Calculated properties

Crystal  Symmetry  System  Theory  Remark  Result  observed
PtSi$_{2}$  #58  -  HSE06  -  volume 15.7 Å³ per atom  -
HfSnO$_{4}$  #65  -  r2SCAN  -  lowest optical phonon at the zone centre (negative if imaginary) 121.2 cm⁻¹; mean lattice thermal conductivity at 300 K 32.54 W/(m K); mean lattice thermal conductivity at 300 K with a single isotope of each element 33.15 W/(m K)  -
BaSrPtBr  #11  using the BaSrPtI cell parameters  HSE06  without LO-TO splitting  highest zone-center phonon frequency 127 cm⁻¹  -
MgZrSb  #129  -  PBEsol  -  density of states within about 0.2 eV of the Fermi level 0.283 states/eV per atom; shear modulus (Hill average) 40.16 GPa; Young's modulus (Hill average) 102.3 GPa; elastic constant C11 113.4 GPa; elastic constant C12 60.10 GPa; elastic constant C13 42.79 GPa  -
Hf$_{3}$S$_{3}$SeTe$_{2}$  #157  -  r2SCAN+D3(BJ)  -  lowest optical phonon at the zone centre (negative if imaginary) 62.26 cm⁻¹  -
NbPtGe  #186  -  r2SCAN  -  density 12.28 g/cm³; mean distance to the nearest neighbour 2.616 Å; lattice constant a 4.334 Å; lattice constant c 5.996 Å; mean distance from the Nb site to its 14 nearest neighbours 2.934 Å  -
Zr$_{2}$W$_{2}$C$_{3}$  #44  -  PBEsol  -  density of states within about 0.2 eV of the Fermi level 0.444 states/eV per atom; shear modulus (Hill average) 152.6 GPa; Young's modulus (Hill average) 383.0 GPa; Poisson's ratio (Hill average) 0.255; longitudinal speed of sound in a polycrystal 6.494 km/s; transverse speed of sound in a polycrystal 3.725 km/s  -
Zr$_{5}$Al  #65  -  MS-PBEl  -  volume 21.8 Å³ per atom  -
MoPdNi$_{2}$Ge$_{2}$  #99  -  r2SCAN  -  lowest optical phonon at the zone centre (negative if imaginary) 97.09 cm⁻¹  -
CaCo$_{2}$O$_{6}$  #162  -  LDA  doubtful: it includes the strain energy of another functional's geometry  formation energy -1.65 eV per atom  -
K$_{4}$SnGeSe$_{2}$Te$_{2}$  #6  -  PBEsol  -  mean electron effective mass 0.34 electron masses  -
In5AlAs6  Pmm2  -  r2SCAN  -  formation energy -0.42 eV per atom  -
IrRh$_{5}$Ni$_{3}$  #157  -  r2SCAN  -  lowest optical phonon at the zone centre (negative if imaginary) 101.3 cm⁻¹  -
ordered W$_{0.75}$Mo$_{0.25}$C  #25  -  PBEsol+DMFT  -  largest lasting moment of a d shell in the paramagnet 0.074 μB; largest instantaneous moment of a d shell 1.701 μB; mass enhancement of the quasiparticles 1.015  -
TiCu$_{3}$  #123  -  PBEsol  doubtful  net magnetic moment 0.19 μB per atom  -
TaWN2  Cmc21  -  AM05  -  density of states within about 0.2 eV of the Fermi level 0.405 states/eV per atom  -
Ni2CuSb  Fm-3m  -  r2SCAN  -  density of states within about 0.2 eV of the Fermi level 0.471 states/eV per atom; mean Fermi velocity 6.715 10⁵ m/s; Drude plasma energy (mean over directions) 6.697 eV; resistivity times mean free path, ρλ (mean over directions) 7.591 10⁻¹⁶ Ω m²  -
InPS4  I-4  +0.5% uniaxial strain along [001]  HSE06  -  calculated band gap 3.55 eV  unstrained InPS4 (I-4): band gap = 3.44 eV
B11 TiCu  -  -  r2SCAN+D3(BJ)-ATM  -  volume 13.9 Å³ per atom  volume = 14.22 Å³/atom (diffraction)
Y4InAl2N7  R3m  on the lattice of Sc4InAl2N7  PBEsol  -  calculated smallest direct gap 0.882 eV  -
AgCuAsO$_{4}$  #82  -  r2SCAN  -  volume 13.5 Å³ per atom  -
MoW3O12  Pm  -  HISS  doubtful: the cell and its end members may not have kept one structure  energy of mixing from WO3 and MoO3 in the Pbcm structure 2.793 meV/atom  -
KInO$_{2}$  #194  ε$_{biax}$ = +2% in the (11-20) plane  HSE06  -  calculated band gap 3.48 eV  -
orthorhombic Sb2Se3  Pnma  -1% biaxial strain in the (100) plane  rVV10  without LO-TO splitting  highest zone-center phonon frequency 206 cm⁻¹  unstrained Sb2Se3 (orthorhombic Pbnm, Pnma): highest zone-centre phonon = 213.3 cm⁻¹ (single crystal, Raman spectroscopy)